| crystal | symmetry | system | experiment | theory | remark | CBM effective mass [m0] |
|---|---|---|---|---|---|---|
| rhombohedral ordered AlAs0.5Sb0.5 | R3m, No. 160 | - | - | DFT (PBE) | - | 0.09 |
| rhombohedral AuBiSSe | R3m, No. 160 | pressurized to 3 GPa | - | vdW-DF-cx | - | 0.23 |
| rhombohedral BiAlO3 | R32, No. 155 | - | - | optB86b-vdW | - | 0.59 |
| cubic perovskite cesium cadmium fluoride | Pm-3m, No. 221 | - | - | PBE+D3 | - | 0.40 |
| orthorhombic CaPbHf2O6 | Pmm2, No. 25 | - | - | DFT (PBEsol) | doubtful | 0.87 |
| ZrSiC2 | P63mc | +2.4% biaxial strain in the (0001) plane | - | DFT (PBEsol) | - | 0.51 |
| Al2PAs | Pmn21 | - | - | DFT (PBEsol) | doubtful | 0.31 |
| NaHSn2O5 | Cm | on the lattice of NaHZr2O5 | - | DFT (PBE) | doubtful: the gap is so narrow that the bands may be inverted | 0.23 |
| Cd4Te3S | Cm | - | - | AM05 | - | 0.06 |
| SrCaSn2O6 | Fm-3m | - | - | rSCAN | - | 0.24 |
| orthorhombic CdZn6O7 | Imm2, No. 44 | using the MgZn6O7 cell parameters | - | DFT (PBE) | - | 0.09 |
| trigonal Cu2InScO4 | P-3m1, No. 164 | - | - | revPBE | - | 0.48 |
| scheelite strontium tungstate | I41/a, No. 88 | -4.5% (001) biaxial strain | - | DFT (r2SCAN) | - | 4.22 |
| tetragonal ordered Sn0.5Ge0.25Si0.25O2 | I-4, No. 82 | +1.5% equibiaxial strain in (100), other strain components zero | - | DFT (PBEsol) | - | 0.19 |
| trigonal AlB2N2P | P3m1, No. 156 | - | - | revPBE | - | 0.41 |
| orthorhombic ordered In0.25Al0.75P0.5As0.5 | Pmm2, No. 25 | +3% (010) biaxial strain | - | DFT (PBEsol) | - | 0.31 |
| HfSnTe2Se2 | C2 | -1.5% uniaxial strain along [100] | - | GLLB-SC | - | 0.52 |
| rhombohedral ordered Sn0.2Si0.8C | R3m, No. 160 | +3% (0001) biaxial strain | - | DFT (PBEsol) | - | 0.36 |
| SiPH6F | - | sheet | - | DFT (PBEsol) | - | 0.48 |
| monoclinic ZrPtS4 | P2/m, No. 10 | - | - | DFT (r2SCAN) | - | 0.45 |
| orthorhombic ordered Cd0.5Mg1.5SnO4 | Imm2, No. 44 | [010], [100] shear strain component = +2.25% | - | DFT (PBEsol) | - | 0.26 |
| orthorhombic Al2B4N3As3 | Amm2, No. 38 | using the Al2B4N3P3 cell parameters | - | rev-vdW-DF2 | - | 0.59 |
| ottemannite tin sesquisulfide | - | +2% (010) biaxial strain | - | DFT (r2SCAN) | - | 0.78 |
| orthorhombic SrHgO2 | Pnma, No. 62 | - | - | r²SCAN+D4 | - | 0.38 |
| orthorhombic Li5PS4Cl2 | Amm2, No. 38 | +0.5% (001) biaxial strain | - | GLLB-SC | - | 1.23 |
| rhombohedral Sc2YAlO6 | R3, No. 146 | - | - | RPBE | - | 3.67 |
| orthorhombic ordered PbS0.25Se0.75 | Pmm2, No. 25 | - | - | DFT-LDA | - | 0.11 |
| rhombohedral K4CdAs2 | R-3m, No. 166 | using the K4ZnAs2 cell parameters | - | DFT (PBEsol) | - | 0.24 |
| orthorhombic YAlO3 (yttrium orthoaluminate) | Imma, No. 74 | - | - | WC | - | 0.77 |
| monoclinic Sb4S2TeSeI4 | Pm, No. 6 | [010], [100] shear strain component = +3.6% | - | PBE+D4 | - | 0.31 |
| orthorhombic ScLuAl2O6 | Pmma, No. 51 | - | - | DFT (PBE) | - | 1.58 |
| orthorhombic BiTeBr (bismuth tellurobromide) | Pnma, No. 62 | - | BiTeBr (P3m1): electron mass 0.16 m_e (in the basal plane, Shubnikov-de Haas oscillations) | rVV10 | - | 0.25 |